First-principles data

* spinel LiO4Ti2: DFT (PBEsol) density of states within about 0.4 eV of the Fermi level 0.351 states/eV per atom
* ordered In0.5Ga0.5S (P-6m2, No. 187), neutral In-on-Ga antisite, 32-site supercell: PBE+D3(BJ) mean outward shift of the defect site's first shell of neighbours 0.136 Å, largest shift of a host atom 0.162 Å
* Co5Fe (P-6m2, No. 187), Ni substitutional on Co (site 3 of 3), Ni doping level: 20%: DFT (PBEsol) density of states within about 0.4 eV of the Fermi level 1.123 states/eV per atom, spin polarisation near the Fermi level -38.50 %, net spin moment of the cell 9.221 μB, largest spin moment on one atom 2.156 μB
* NbAs (Cc): PET-OMAD-S (machine-learned potential) volume 17.2 Å³ per atom [experiment: NbAs (I41md): volume 17.39 Å³/atom (diffraction)]
* Si (110) surface, 11.5 Å layer with hydrogen surface passivation: HSE06 hybrid DFT ionization potential 5.10 eV
* half-Heusler ScAuSn (F-43m), Sb substituting for Sn, 1 in 8: r2SCAN meta-GGA (remark: doubtful: it includes the strain energy of another functional's geometry) substitution energy 0.40 eV
* Ba2O6ScTa (Amm2, No. 38), P substitutional on O (next to 2 Ta), substituted fraction x = 1/18: WC (remark: doubtful: it includes the strain energy of another functional's geometry) substitution energy 6.76 eV
* In2Pd (I4/mmm, No. 139): optB88-vdW volume 20.9 Å³ per atom
* rhombohedral graphite (C) (R-3m, No. 166), neutral vacancy, 32-site supercell: HSE06 hybrid DFT (remark: doubtful: the moment doesn't fit the electron count, so bands are partly filled on this k-mesh) computed widest gap near the Fermi level 0.508 eV, computed gap between filled and empty levels 0.000 eV, net spin moment of the cell 0.750 μB, largest spin moment on one atom 0.123 μB [experiment: undoped C (diamond, Fd-3m): band gap 5.5 eV (bulk)]
* 2H-GaSb (11-20) surface, thickness t = 8.6 Å: revPBE electron affinity 3.71 eV [experiment: GaSb (F-43m): electron affinity 4.06 eV (approximate value)]
* A7 Sb, As at a substitutional site, As doping level: 1.85%: DFT-LDA (remark: doubtful: the k-mesh, or the interpolation on it, may be too coarse) density of states within about 0.4 eV of the Fermi level 0.217 states/eV per atom
* B6Th (Pm-3m, No. 221): r2SCAN meta-GGA lattice constant a 4.108 Å [experiment: a = 4.113 Å (cubic)]
* MoS2Se2Ta (P3m1, No. 156), with -1.5% equibiaxial strain applied parallel to (0001): vdW-DF-cx (remark: doubtful: the average over energy may be far from the value at the Fermi level itself, and can even change the other way) density of states within about 0.4 eV of the Fermi level 0.364 states/eV per atom
* Al8CuPt3 (Cmmm, No. 65), Pb substitutional on Al (next to 4 Pt), substituted fraction x = 1/16: DFT (PBEsol) density of states within about 0.4 eV of the Fermi level 0.367 states/eV per atom
* Al2CSZr4 (P-3m1, No. 164), B substitutional on C, substituted fraction x = 1/4: DFT (PBEsol) lattice constant a 3.378 Å, lattice constant c 14.70 Å, mean distance from the doped site to its 6 nearest neighbours 2.355 Å, change in volume per atom 1.108 %
* Cs3F2KO6P2 (Pmn2_1, No. 31): HSE06@PBE computed band gap 6.46 eV
* ordered Sn0.25Si0.25Ge0.5 (P1, No. 1), neutral Ge-on-Si antisite (site 1 of 3), 24-atom cell, μi = μi(pure element): WC (remark: doubtful: it includes the strain energy of another functional's geometry) formation energy 0.05 eV
* TaW (Cmme, No. 67): EAM (force field) volume 16.8 Å³ per atom
* Ni3O6S (R3, No. 146), N substitutional on O (4-fold site), substituted fraction x = 1/24: DFT (PBE) (remark: not the ground state) lattice constant a 4.930 Å, lattice constant c 13.48 Å, mean distance from the doped site to its 4 nearest neighbours 1.880 Å, change in volume per atom -0.327 %
* NiCu2Au (P2/m), Li substituting for Au, 25% Li: r2SCAN meta-GGA density of states within about 0.4 eV of the Fermi level 0.587 states/eV per atom
* GeSiO4 (Cmmm), (010) surface, 9.2 Å film: r2SCAN meta-GGA electron affinity 5.04 eV
* ordered NiSi0.5Ge0.5 (010) surface (Pmc2_1, No. 26), thickness t = 5.7 Å: DFT (PBEsol) density of states within about 0.2 eV of the Fermi level 0.627 states/eV per atom
* Al3As3InP (Pm, No. 6), neutral In-on-Al antisite (next to 4 As), 32-site supercell: HSE06 hybrid DFT computed widest gap near the Fermi level 2.117 eV, computed gap between filled and empty levels 2.117 eV
* Al3As2Sb (I-4m2, No. 119): PET-OMat-S (machine-learned potential) shear modulus (Hill average) 34.33 GPa, Young's modulus (Hill average) 86.52 GPa
* Al3As2P (Imm2, No. 44), Cd substitutional on Al (next to 2 As and 2 P), substituted fraction x = 1/15: r2SCAN meta-GGA lattice constant a 3.988 Å, lattice constant b 11.91 Å, lattice constant c 5.642 Å, mean distance from the doped site to its 4 nearest neighbours 2.583 Å, change in volume per atom 1.357 %
* Mg2SSe (R3m), (11-20) surface, 6.1 Å film: r2SCAN meta-GGA electron affinity 2.77 eV
* rock-salt CrN (Fm-3m): DFT (PBEsol) (remark: not the ground state) density of states within about 0.4 eV of the Fermi level 0.992 states/eV per atom, spin polarisation near the Fermi level 52.30 %, largest spin moment on one atom 1.731 μB [experiment: ordered moment 2.4 μB (for Cr, in the orthorhombic phase below the Néel point, by neutron diffraction)]
* Sn3Si5 (Pmm2), As substituting for Sn (site 1 of 3), 1 in 12: revTPSS computed gap between filled and empty levels 0.000 eV
* N4Si3, (0001)-oriented film, ~7 Å thick, outermost N replaced by Sb: HSE06@PBE ionization potential 5.71 eV
* NiAs-type NiBi (P63/mmc), (11-20) surface, 8.2 Å film: DFT (PBEsol) density of states within about 0.4 eV of the Fermi level 0.679 states/eV per atom
* ZrTe2 (P-3m1): DFT-LDA (remark: doubtful: it includes the strain energy of another functional's geometry) formation energy -0.90 eV per atom [experiment: formation enthalpy -294.1 kJ/mol (powder, 298.15 K, fluorine combustion calorimetry)]
* alpha-quartz GeO2 (P3221), (0001) surface, 9.5 Å film: DFT (PBE) ionization potential 8.22 eV